First-principles data

Compound  Space group  Functional  Remark  Result  measured
barium zinc arsenide Ba2ZnAs2  Ibam  HSE06  -  calculated minimum direct band gap 1.36 eV; calculated SOC-corrected band gap 1.14 eV  -
chalcopyrite BeSnP2  -  HSE06  -  calculated minimum direct band gap 1.74 eV; density 4.00 g/cm³; E_compound − E_competing phases 14 meV per atom  -
lanthanum zirconium oxide La2Zr2O7  Fd-3m  HSE06  -  calculated minimum direct band gap 5.60 eV  -
AgCuInGaTe4  I-4  HSE06+D3  -  calculated minimum direct band gap 1.27 eV; density 6.18 g/cm³; E_compound − E_competing phases 4 meV per atom  -
BiSbTeSe2  R3m  HSE06  -  calculated minimum direct band gap 0.62 eV  BiSbTeSe2 (tetradymite solid solution, R-3m): band gap = 0.3 eV (77 K, scanning tunneling spectroscopy)
Si3As2O9  P6_3/m  HSE06  -  calculated minimum direct band gap 6.65 eV  -
SiTe  R3m  HSE06  -  calculated minimum direct band gap 0.54 eV  -
Cu2BeGeSe4  I-4  HSE06  -  calculated minimum direct band gap 1.57 eV; calculated SOC-corrected band gap 1.47 eV; density 5.33 g/cm³; E_compound − E_competing phases -9 meV per atom  -
CaSeO4  I4_1/a  HSE06+D3  -  calculated minimum direct band gap 6.08 eV; density 4.19 g/cm³; E_compound − E_competing phases -113 meV per atom  density = 3.93 g/cm³ (tetragonal)
Rb-Sn compound RbSn  I4_1/acd  HSE06  -  calculated minimum direct band gap 1.32 eV  -
BiAsO4  I4_1/a  HSE06  -  calculated minimum direct band gap 4.57 eV  -
Na2(C3H6O4SCl)2·H2O  C2/c  HSE06  -  calculated minimum direct band gap 6.68 eV  -
SrAg2GeS4  I222  HSE06  -  calculated minimum direct band gap 1.61 eV  -
cesium thallium mercury sulfide CsTlHg2S4  I222  HSE06  -  calculated minimum direct band gap 2.71 eV; calculated SOC-corrected band gap 2.52 eV; density 5.49 g/cm³; E_compound − E_competing phases -5 meV per atom  -
thortveitite-type In2Ge2O7  -  r2SCANh  -  calculated minimum direct band gap 3.72 eV; calculated SOC-corrected band gap 3.73 eV; density 5.72 g/cm³; E_compound − E_competing phases -9 meV per atom  band gap = 4.43 eV
CaY4Si3O13  P6_3  HSE06  -  calculated minimum direct band gap 6.44 eV; calculated SOC-corrected band gap 6.44 eV  -
BaMo2O4(AsO4)2  P2_1/c  HSE06  -  calculated minimum direct band gap 4.51 eV; calculated SOC-corrected band gap 4.42 eV  -
monoclinic Cu2GeS3  Cc  HSE06  -  calculated minimum direct band gap 1.20 eV  band gap = 1.65 eV (powder, 295 K, quantum-efficiency edge)
SnGeS4  P2/m  HSE06  -  calculated minimum direct band gap 1.79 eV  -
bismuth aluminum sulfide BiAl2S4  P4/nnc  HSE06  -  calculated minimum direct band gap 3.50 eV  -
magnesium mercury telluride MgHgTe2  I-42d  r2SCAN  -  calculated minimum direct band gap 1.24 eV  -
sodium terbium selenide NaTbSe2  R-3m  HSE06  4f levels left out  calculated minimum direct band gap 3.62 eV  -
orthorhombic perovskite NaSbO3  -  HSE06  -  calculated minimum direct band gap 3.02 eV  NaSbO3 (ilmenite, R-3): band gap = 3.6 eV
HoAlO3  Pnma  HSE06  4f levels left out  calculated minimum direct band gap 7.65 eV; calculated SOC-corrected band gap 7.57 eV  -
Na2SiO3  Cmc2_1  HSEsol  -  calculated minimum direct band gap 6.04 eV; density 2.69 g/cm³; E_compound − E_competing phases -47 meV per atom  density = 2.61 g/cm³ (orthorhombic, 293 K)
aluminum tin telluride Al2SnTe  I-42d  HSE06+D3  -  calculated minimum direct band gap 1.67 eV; density 4.30 g/cm³; E_compound − E_competing phases 109 meV per atom  -
Al2Mo3O12  R-3c  HSE06  -  calculated minimum direct band gap 5.27 eV  -
BiSbTe3  P21/m  HSE06  -  calculated minimum direct band gap 0.66 eV  -
SbCl2F  P2_1/c  HSE06  -  calculated minimum direct band gap 4.87 eV  -
bismuth zirconium oxide BiZrO4  P-1  HSE06  -  calculated minimum direct band gap 2.10 eV  -
Sc3MoN4  I-43m  HSEsol  -  calculated minimum direct band gap 1.57 eV; density 5.64 g/cm³  -
Sc2SiO5  P2_1/c  HSE06  -  calculated minimum direct band gap 6.22 eV  -